Calculated properties

* Be2CdHgSe4 (I-4): PBEsol+SOC (remark: without LO-TO splitting) highest phonon wavenumber at q = 0 (without LO–TO splitting) 501 cm-1
* L12 FePd3, at 2.5 GPa: r²SCAN length of lattice vector a 3.844 Å, mass per unit volume 10.97 g/cm3, mean nearest-neighbour distance 2.718 Å, smallest first-neighbour distance of palladium 2.718 Å, longest Pd–X distance (X = first-shell neighbor) 2.718 Å, volume change -1.298 % [experiment: FePd3 (ordered AuCu3 type, Pm-3m) at ambient pressure: a = 3.854 Å (296 K, X-ray powder diffraction)]
* TiCo3Ga4 (P4/mmm): HSE cell volume per atom 12 Å^3/atom
* K2MgC2O6 (R-3m): HSE E_form -2.0 eV per atom
* Zr2RuSi2 (Immm), +1% uniaxial strain along [001], other dimensions held: GGA-PBEsol min. optical phonon freq. at Γ (imag. as negative) 144.3 cm-1
* Ba3CaTa2O9 (barium calcium tantalate) (P-3m1): HSE mass per unit volume 7.229 g/cm3, mean nearest-neighbour distance 2.177 Å, length of lattice vector a 5.901 Å, unit cell dimension c 7.297 Å, mean bond length between the Ca site and its 6 nearest neighbours 2.271 Å [experiment: a = 5.903, c = 7.274 Å (powder, time-of-flight neutron diffraction)]
* BaPtAu4 (Cmmm), at 2 GPa: HISS min. optical phonon freq. at Γ (imag. as negative) 45.37 cm-1
* CdHg2STe2 (C222): Stillinger-Weber (force field) (remark: doubtful: it relaxed to a cell whose proportions differ from the given one's by over 8%) cell volume per atom 29 Å^3/atom
* ε-indium(II) selenide (P-6m2), at 6 GPa: r²SCAN+D3(BJ) cell volume per atom 26 Å^3/atom
* LuNi2B2C (I4/mmm), +0.5% uniaxial strain along [001]: SCAN+rVV10 DOS near EF (about ±0.2 eV) 0.492 states/eV per atom, strain energy 0.228 meV per atom, uniaxial tensile stress (negative in compression) 1.434 GPa
* ordered Sn0.5Ge0.25Si0.25 (P3m1): HSE E_form 0.1 eV per atom
* Sc3Sb2 (R-3m), on the lattice of Sc3Bi2: HSE DOS near EF (about ±0.2 eV) 0.763 states/eV per atom
* Ru3Rh2Al5 (P2/m): GGA-PBEsol electrical resistivity at 300 K 9 micro-ohm cm
* MgTi2O4 (Fd-3m), -1% uniaxial strain along [001]: HSE DOS near EF (about ±0.4 eV) 0.338 states/eV per atom, strain energy 0.444 meV per atom, uniaxial tensile stress (negative in compression) -1.279 GPa
* ZrTaN2 (P-3m1): GGA-PBEsol E_form -1.3 eV per atom
* BaLuO6I (P312), +2% biaxial strain in the (0001) plane: GGA-PBEsol min. optical phonon freq. at Γ (imag. as negative) 75.68 cm-1
* ZrTiN2O (C2/m): DFT-LDA harmonic mean of the directional hole effective masses 0.336 m_0
* LaCuAuAg (R3m): r²SCAN E_form -0.4 eV per atom
* CsRbKP (F-43m): PET-MAD-S 1.6+D3(BJ) (machine-learned potential) min. optical phonon freq. at Γ (imag. as negative) 74.76 cm-1
* ordered In0.2Ga0.8Sb (R3m), at 3 GPa: HSE cell volume per atom 29 Å^3/atom
* Ti4AuC2Sb (P-6m2): r²SCAN electrical resistivity at 300 K 35 micro-ohm cm
* ordered Ba0.5Ca0.5S (R-3m): HSE length of lattice vector a 4.272 Å, unit cell dimension c 21.08 Å, mass per unit volume 3.611 g/cm3, mean nearest-neighbour distance 2.979 Å, smallest first-neighbour distance of calcium 2.925 Å, longest Ca–X distance (X = first-shell neighbor) 2.925 Å
* PtSO4 (platinum(II) sulfate) (I-4): HSE theoretical energy band gap 3.5 eV
* Mg2ZnO3 (P42/mmc): r²SCAN direction-averaged lattice contribution to the thermal conductivity at 300 K 26.93 W/(m K), in-plane (⊥ c) lattice thermal conductivity at 300 K 24.77 W/(m K), κL,c(300 K) 31.25 W/(m K), mean phonon thermal conductivity κph at 300 K, excluding phonon-isotope scattering 28.23 W/(m K)